formula, symmetry, theory, result, experiment
BiPo₃Te₂, #164, r2SCAN+D4, volume 35 Å³ per atom, -
Al₂Ga₂OsRu, #123, "r2SCAN, with independent particles", film's extinction coefficient k at 365 nm 2.54; film's refractive index n at 365 nm 4.43, -
(201̄)-oriented Nb₅ZrC₅ surface, #12, DFT-r2SCAN, surface energy 1.9 J/m², -
Al2B5, R-3m, DFT-r2SCAN, formation energy 0.3 eV per atom, -
lithium bromide, #194, DFT-r2SCAN, volume 21 Å³ per atom, LiBr (Fm-3m): volume = 20.81 Å³/atom (diffraction)
A-type scandium(III) oxide, -, DFT-r2SCAN, shear modulus 42 GPa; Young's modulus 118 GPa, "Sc2O3 (Ia-3): Young's modulus = 221 GPa; Sc2O3 (cubic, Ia-3): shear modulus = 90 GPa (293 K)"
Zn2Mo3O8, P63mc, "AMSET without the carriers' screening of phonons (r2SCAN's bands fitted to HSE06's, with spin-orbit coupling)", share of polar phonons in the pure crystal's scattering of electrons at 900 K 98 %; ratio of the best axis's peak power factor with electrons at 900 K by AMSET to the worst axis's at that doping 7.5; peak power factor with electrons at 900 K by AMSET along the best axis 1.8 μW/(cm K²); conductivity with 10¹⁹ electrons per cm³ at 900 K by AMSET 0.00 S/cm; mobility with 10¹⁹ electrons per cm³ at 900 K by AMSET 0.0 cm²/(V s), -
PdPt3Si4S4, R3, r2SCAN+rVV10, calculated band gap 1.3 eV, -